DFT results

We ran PBEsol+D3 on Al₂AsBi (space group P3m1) and found that its lowest ω_opt(Γ) (< 0 if imaginary) is 40.50 cm^-1.
We ran MACE-MPA-0 (machine-learned potential) on WSn₂ (space group P6₄22) and found that its single-crystal elastic constant C44 is 37.14 GPa.
When ordered Mg₀.₇₅Cd₀.₂₅O (space group P2/m) is calculated with SevenNet-0 (machine-learned potential) (remark: without LO-TO splitting), the top zone-centre optical mode is 580 cm^-1.
We ran LAK on MoReSn₂S₈ (space group Pmm2) (+1% [001] uniaxial strain, lateral dimensions fixed) and found that its density of states within about 0.4 eV of the Fermi energy is 0.257 states/eV per atom.
We ran PET-OMat-S (machine-learned potential) on W3Mo5N8 (space group Cm) (+1.5% uniaxial strain along [001]) and found that its E(ε) − E(0) is 3.446 meV atom⁻¹ and its stress along the uniaxial loading direction (positive for tension) is 7.212 GPa.
When CdIn2SnO6 (space group P-6m2) is calculated with WC (remark: doubtful: it includes the strain energy of another functional's geometry), the E_f is -1.34 eV per atom.
We ran DFT-PBE on rhombohedral germanium telluride and found that its a-axis lattice constant is 4.226 Å, its D_calc is 5.903 g cm⁻³, its ⟨dNN⟩ is 2.851 Å, its shortest Te–X distance (X in the first shell) is 2.851 Å and its distance from tellurium to the furthest atom in its first coordination sphere is 2.851 Å. In the lab, GeTe (R3m) shows a = 4.17, c = 10.71 Å (rhombohedral) and a density of 6.14 g/cm³.
We ran rev-vdW-DF2 on PZO (space group Pm3̄m) (at 5 GPa) and found that its calculated lowest direct bandgap is 2.433 eV.
We ran PBE0 on ZrPtSe₄ (space group P2/m) (uniaxially strained by +1.5% along [100]) and found that its calculated lowest direct bandgap is 1.505 eV.
When Sn₂CGe (space group R3m) (+2.25% (0001) biaxial strain, out-of-plane dimension fixed) is calculated with DFT (LDA), the ⟨dNN⟩ is 2.325 Å, the shortest Ge–X distance (X in the first shell) is 2.546 Å and the distance from germanium to the furthest atom in its first coordination sphere is 2.641 Å.
When moncheite (platinum ditelluride) (at 1.5 GPa) is calculated with PBE+D3(BJ) (remark: doubtful), the average Fermi velocity is 5.980 10⁵ m/s and the ρλ figure of merit for c-axis transport is 17.51 10⁻¹⁶ Ω m².
When Sc₅In₂N₇ (space group C2/m) (C2/m-type order, 38% pairs of dissimilar atoms) is calculated with PBE0, the calculated band gap Eg is 2.66 eV.
We ran DFT-PBE on PbHgS₂ (space group I4/mcm) (remark: doubtful: the gap is so narrow that the bands may be inverted) and found that its average electron effective mass is 0.28 m_e.
We ran revPBE on ordered AlP₀.₅As₀.₅ (space group Ima2) (remark: doubtful: it includes the strain energy of another functional's geometry) and found that its E_f is -0.55 eV per atom.
We ran DFT (LDA) on rock-salt InN (space group Fm-3m) and found that its modulus of rigidity (Hill average) is 108.8 GPa, its aggregate Young's modulus Y (VRH) is 271.7 GPa, its single-crystal elastic constant C11 is 297.6 GPa, its single-crystal elastic constant C12 is 120.9 GPa and its single-crystal elastic constant C44 is 125.1 GPa.
When manganese titanate (space group R3c) (at 2 GPa) is calculated with DFT-PBEsol, the volume is 10.3 Å^3/atom. In the lab, MnTiO3 (R-3) at ambient pressure shows a volume of 10.89 Å³/atom (diffraction).